Simulation summary

amorphous indium-gallium oxide (2:1 In:Ga), O atom (bonded to 4 In at 2.07 to 2.34 Å), pristine, quenched model 2; HSE06 on r2SCAN geometries (remark: such values missed their lab check; a learned potential made the glass); ¹⁷O quadrupole coupling constant (C_Q): 2.62 MHz
aqueous [Ru(C5H8NO4)(OH)(H2O)3]⁺, octahedral, doublet, ligand bound by 1 amine N and 1 carboxyl O, protonated at carboxyl O; ligand, in any protonation state: L-glutamate; B3LYP-D4/C-PCM with no outer waters; O–H bond length of the H with the most positive partial charge: 0.972 angstrom; zero-point vibrational energy: 614.2 kJ/mol; ligancy of Ru: 6
polar o-HfO2 with 3.12% of the cations replaced by Sr and 1.56% of the O sites left vacant as compensation, (111) film with ε_xx = ε_yy = +3% in the film plane, one Hf31SrO63 SQS supercell, homogeneous reversal, former spacer layers carrying the polarization afterwards and former polar layers acting as spacers; r2SCAN+rVV10; transition-state cell volume normalized per cation site: 35.71 Å3; theoretical bandgap energy (at the transition state): 4.3 eV
the gas-phase oxidative addition CoCp(CO) + SiH2Cl2 → CoH(SiHCl2)Cp(CO); collision-limit rate theory on ωB97M-V//ωB97X-D3(BJ) (remark: this method missed its lab check on rates; no saddle was found, and the real rate may be far lower; needs a change of spin, so may be far slower; may be far slower at low pressure); upper limit on log10 of the high-pressure limiting rate coefficient in cm³ molecule⁻¹ s⁻¹ for the singlet channel at 100 °C: -9.5; upper limit on log10 of the high-pressure limiting rate coefficient in cm³ molecule⁻¹ s⁻¹ for the singlet channel at 200 °C: -9.5; upper limit on log10 of the high-pressure limiting rate coefficient in cm³ molecule⁻¹ s⁻¹ for the singlet channel at 300 °C: -9.5; upper limit on log10 of the high-pressure limiting rate coefficient in cm³ molecule⁻¹ s⁻¹ for the singlet channel at 400 °C: -9.6
4H-SiC (P63mc), Mg on C's site, 4H polytype, quasi-cubic (k) C site, charge +4, Mg relaxed off the site, like an interstitial beside a vacancy, no free-carrier scattering, 1e20 defects/cm³; HSE06 (partly with r2SCAN force constants) + T-matrix and Boltzmann transport (remark: the same calculation in r2SCAN missed its lab check on dopants that give free carriers; from a small supercell, whose images affect the defect strongly; rough, as an atom is too loosely held to be harmonic); mode-averaged phonon scattering rate at 2 THz due solely to defect-induced mass disorder: 0.014 ns⁻¹; mode-averaged phonon scattering rate at 3 THz due solely to defect-induced mass disorder: 0.074 ns⁻¹; mode-averaged phonon scattering rate at 4 THz due solely to defect-induced mass disorder: 0.25 ns⁻¹; mode-averaged phonon scattering rate at 6 THz due solely to defect-induced mass disorder: 1.8 ns⁻¹; mode-averaged phonon scattering rate at 8 THz due solely to defect-induced mass disorder: 8.9 ns⁻¹; mode-averaged phonon scattering rate at 12 THz due solely to defect-induced mass disorder: 8.1 ns⁻¹
amorphous Si2N2O, reaction Si-O + HF → Si-F + H-O of one molecule with one Si-O bond, at one 1.64 Å bond picked as typical, with the attacked Si bonded to 1 O and 3 N, and the leaving O to 2 Si at an angle of 122° to the bond; r2SCAN+rVV10 (remark: this method missed its lab check on reaction energies; a learned potential made the glass; other bonds change too; the attacked bond doesn't fully break); energy of reaction from the separated gas molecule and glass, negative when energetically favored: 1.11 eV
OH on O-terminated TiN(111), with 1 ML O in the next-layer N sites and 1/3 of the O atoms capped by H, coverage 1.08 × 10¹⁴ cm⁻², molecular state; rev-vdW-DF2 (remark: not checked against measurements; an idealized termination; at best metastable, as a reacted form is lower in r2SCAN+rVV10; a bond of the surface opens); E_ads (negative for stable adsorption): -3.09 eV
ZrPtGe (Pnma), axes b < a < c; DFT-r2SCAN; a-axis length: 6.694 angstrom; length of lattice vector b: 3.988 angstrom; lattice parameter c: 7.699 angstrom [lab value: a = 6.658, b = 3.975, c = 7.665 Å (powder XRD, on the paper's own axes)]